At the r²SCAN level, Mg4NiZn3 (space group #123) shows a cell length a of 3.154 angstrom, a lattice constant c of 13.15 angstrom, a mass density of 4.468 g/cm³ and a mean nearest-neighbor separation of 2.746 angstrom.

At the r²SCAN level, AgInAt4 (space group #82) (biaxially strained by -0.8% in the (001) plane) shows a cell length a of 6.620 angstrom, a lattice constant c of 12.56 angstrom, a mass density of 6.411 g/cm³, a mean nearest-neighbor separation of 2.863 angstrom, a minimum first-shell coordination distance d_min of In of 2.850 angstrom and a longest In–neighbour distance in the first coordination sphere of 2.850 angstrom.

According to r²SCAN, diamond-cubic Ge (space group #227) has a cell length a of 5.675 angstrom, a mass density of 5.280 g/cm³, a mean nearest-neighbor separation of 2.457 angstrom, a minimum first-shell coordination distance d_min of Ge of 2.457 angstrom and a longest Ge–neighbour distance in the first coordination sphere of 2.457 angstrom. Experiment gives it a = 5.658 Å (diamond, 298 K) and a density of 5.3 g/cm³.

At the r²SCAN level, Pt3Au2 (space group #164) (biaxially strained by +3% in the (11-20) plane) shows a cell length a of 2.841 angstrom, a lattice constant c of 12.29 angstrom, a mass density of 19.47 g/cm³, a mean nearest-neighbor separation of 2.725 angstrom, a minimum first-shell coordination distance d_min of Pt of 2.725 angstrom and a longest Pt–neighbour distance in the first coordination sphere of 2.971 angstrom.

At the r²SCAN level, LaRu2SiAs (space group I4mm) (+1% biaxial strain in the (001) plane) shows a cell length a of 4.264 angstrom, a lattice constant c of 10.12 angstrom, a mass density of 8.019 g/cm³, a mean nearest-neighbor separation of 2.578 angstrom, a minimum first-shell coordination distance d_min of Si of 2.381 angstrom and a longest Si–neighbour distance in the first coordination sphere of 2.381 angstrom.

According to r²SCAN, Ti3HfCN3 (space group P4/mmm) has a cell length a of 4.333 angstrom, a lattice constant c of 4.379 angstrom, a mass density of 7.596 g/cm³ and a mean nearest-neighbor separation of 2.167 angstrom.

According to r²SCAN, TaPd2Ni (space group #123) has a cell length a of 3.830 angstrom, a lattice constant c of 3.900 angstrom, a mass density of 13.13 g/cm³, a mean nearest-neighbor separation of 2.708 angstrom, a minimum first-shell coordination distance d_min of Ta of 2.708 angstrom and a longest Ta–neighbour distance in the first coordination sphere of 2.733 angstrom.

At the r²SCAN level, ZrSi2-type HfSi2 (P = 8 GPa) shows a cell length a of 3.603 angstrom, a unit-cell parameter b of 14.19 angstrom, a lattice constant c of 3.596 angstrom, a mass density of 8.475 g/cm³, a mean nearest-neighbor separation of 2.520 angstrom and a minimum first-shell coordination distance d_min of Hf of 2.643 angstrom. As measured, HfSi2 (Cmcm) has a = 3.677, b = 14.55, c = 3.649 Å (X-ray diffraction, on the paper's own axes). As measured, HfSi2 (orthorhombic, Cmcm) at ambient pressure has a density of 8.03 g/cm³ (theoretical (X-ray) density).

According to r²SCAN, AlSiP (space group P3m1) (-4.5% uniaxial strain along [0001]) has a cell length a of 3.896 angstrom, a lattice constant c of 9.091 angstrom, a mass density of 2.392 g/cm³, a mean nearest-neighbor separation of 2.302 angstrom, a minimum first-shell coordination distance d_min of Al of 2.299 angstrom and a longest Al–neighbour distance in the first coordination sphere of 2.403 angstrom.

At the GGA-PBEsol level, anti-ThCr2Si2-type Er2BiO2 shows a cell length a of 3.788 angstrom, a lattice constant c of 13.89 angstrom, a mass density of 9.591 g/cm³ and a mean nearest-neighbor separation of 2.470 angstrom. In the lab, it shows a = 3.845 Å (powder).

At the r²SCAN level, KInCl3 (space group R3) (-0.5% biaxial strain in the (0001) plane) shows a cell length a of 7.535 angstrom, a lattice constant c of 19.33 angstrom, a mass density of 2.728 g/cm³, a mean nearest-neighbor separation of 2.706 angstrom, a minimum first-shell coordination distance d_min of Cl of 2.522 angstrom and a longest Cl–neighbour distance in the first coordination sphere of 2.566 angstrom.

At the HSE level, NaLi3Be2S4 (space group Cm) (at 4 GPa) shows a cell length a of 11.48 angstrom, a unit-cell parameter b of 5.169 angstrom, a lattice constant c of 5.607 angstrom, a mass density of 2.173 g/cm³, a mean nearest-neighbor separation of 2.240 angstrom and a minimum first-shell coordination distance d_min of S of 2.070 angstrom.

According to GGA-PBEsol, PbCd3Se2S2 (space group C2) has a cell length a of 13.37 angstrom, a unit-cell parameter b of 5.865 angstrom, a lattice constant c of 6.227 angstrom, a mass density of 5.645 g/cm³, a mean nearest-neighbor separation of 2.590 angstrom and a conventional-cell β of 112.5 degrees.

According to r²SCAN, foordite SnNb2O6 has a cell length a of 17.17 angstrom, a unit-cell parameter b of 4.891 angstrom, a lattice constant c of 5.587 angstrom, a mass density of 5.672 g/cm³, a mean nearest-neighbor separation of 1.909 angstrom and a conventional-cell β of 91.42 degrees. Experiment gives SnNb2O6 (C2/c) a = 17.12 Å (film, 20 nm, X-ray diffraction, on the paper's own axes).

According to r²SCAN, NaIrSe2 (space group P-3m1) has a cell length a of 3.820 angstrom, a lattice constant c of 6.495 angstrom, a mass density of 7.549 g/cm³ and a mean nearest-neighbor separation of 2.642 angstrom.

At the r²SCAN level, MgYPt2Si2 (space group #164) shows a cell length a of 4.218 angstrom, a lattice constant c of 6.798 angstrom, a mass density of 8.869 g/cm³ and a mean nearest-neighbor separation of 2.616 angstrom.